First-principles data

In the lab, HfO2 (P21/c) shows a volume of 11.53 Å³/atom (diffraction).
Task: estimate the MACE-MPA-0 (machine-learned potential) result for tetragonal HfO2.
Answer: volume 11.3 Å³ per atom

Task: estimate the HSE06@PBE result for trigonal ordered Hg0.5Cd0.5S [No. 156] (lattice fixed to that of HgZnS2).
Answer: theoretical band gap 1.37 eV

In experiments on SnO2 (P42/mnm), the volume is 11.92 Å³/atom (diffraction).
Q: What does revTPSS give for rutile SnO2 [P42/mnm]?
A: The volume is 12.5 Å³ per atom.

Q: What does optB86b-vdW give for Sn2CGe [P63mc] (+2% biaxial strain in the (0001) plane)?
A: The density of states within about 0.2 eV of the Fermi level is 0.178 states/eV per atom.

Q: What does PBE+U give for Zn2MnFeF10 [P21/c]?
A: The net moment is 0.00 μB per atom.

Q: What does PBE give for orthorhombic Ho4Ni13C4 [No. 65]?
A: The lattice constant a is 11.70 Å, the lattice constant b is 11.96 Å and the lattice constant c is 3.843 Å.

Task: estimate the HSE06@PBE result for tetragonal ordered Sn0.5Si0.5O2 [No. 109] ((001) in-plane biaxial strain of +2.4%).
Answer: theoretical band gap 4.20 eV

Q: What does PET-OMat-S (machine-learned potential) give for Cu2ZnGeTe4 [I-42m]?
A: The energy of formation is -0.19 eV per atom.

Task: estimate the PBE result for BaSrCu2O4 [Amm2] (+1.6% uniaxial strain along [100]).
Answer: theoretical band gap 0.00 eV

As measured, Ti2O3 (R-3c) has a volume of 10.53 Å³/atom (diffraction).
Task: estimate the SevenNet-0 (machine-learned potential) result for Th2S3-type Ti2O3.
Answer: volume 9.2 Å³ per atom

Q: What does PBEsol give for MnFe2Co2Ni7 [Amm2] (-1.2% biaxial strain in the (001) plane)?
A: The longest distance from Fe to its first shell of neighbours is 2.485 Å and the strain normal to the (001) plane is 0.722 %.

Q: What does PBE give for rhombohedral ordered Ga0.5Al0.5Sb0.75As0.25 [No. 160] ((11-20) in-plane biaxial strain of +0.5%)?
A: The volume is 28.7 Å³ per atom.

Q: What does PBEsol give for rhombohedral LiHNb2O6 [No. 146] (at p = 1.5 GPa)?
A: The lattice constant a is 4.833 Å, the lattice constant c is 14.12 Å, the density is 5.055 g/cm³, the mean distance to the nearest neighbour is 1.735 Å, the shortest distance from Nb to its first shell of neighbours is 1.861 Å and the longest distance from Nb to its first shell of neighbours is 2.049 Å.

Task: estimate the GFN1-xTB (tight binding) result for hexagonal ordered Si0.5Sn0.5 [No. 187].
Answer: volume 27.3 Å³ per atom

Task: estimate the rSCAN result for monoclinic SrHf5 [No. 10] (+2.25% axial strain in the [010] direction).
Answer: theoretical band gap 0.00 eV

Q: What does PBEsol give for CaCuP [P63/mmc] (-1.5% uniaxial strain along [0001])?
A: The density of states within about 0.2 eV of the Fermi level is 0.148 states/eV per atom, the energy relative to the unstrained cell is 1.085 meV/atom and the uniaxial stress, positive in tension is -1.365 GPa.

In experiments on SnO (P4/nmm), the band gap is 0.7 eV (indirect, approximate).
Task: estimate the PBE0 result for SnO [Cmce].
Answer: theoretical band gap 2.81 eV

Task: estimate the PET-OMAD-S (machine-learned potential) result for rhombohedral ordered HgSe0.25Te0.75 [No. 166].
Answer: elastic constant C44 27.96 GPa, Poisson's ratio (Hill average) 0.361, longitudinal speed of sound in a polycrystal 2.871 km/s, transverse speed of sound in a polycrystal 1.339 km/s and elastic Debye temperature 151.6 K

Q: What does r2SCAN give for cubic Ag2Pb [No. 225] (remark: without LO-TO splitting)?
A: The top optical phonon is 119 cm⁻¹.

Task: estimate the r2SCAN result for a 2D sheet of ordered TiS0.5Se1.5 (uniaxial ΔL/L0 = -1.5% along the in-plane direction orthogonal to a shortest lattice vector) (remark: doubtful).
Answer: density of states within about 0.2 eV of the Fermi level 0.216 states/eV per atom

Q: What does HSE06@PBE give for trigonal K2BaMgP2O8 [No. 164] ((0001) in-plane biaxial strain of -1%)?
A: The theoretical smallest direct gap is 7.577 eV.

Task: estimate the PBEsol result for cubic PdCuCoSn [No. 216] (at p = 5 GPa) (remark: doubtful).
Answer: net moment 0.29 μB per atom

Q: What does PET-MAD-S 1.6 (machine-learned potential) give for MgGePAs [R3m]?
A: The volume is 23.9 Å³ per atom.

Q: What does PET-MAD-S 1.6 (machine-learned potential) give for orthorhombic HfVRe [No. 74] (remark: without LO-TO splitting)?
A: The top optical phonon is 298 cm⁻¹.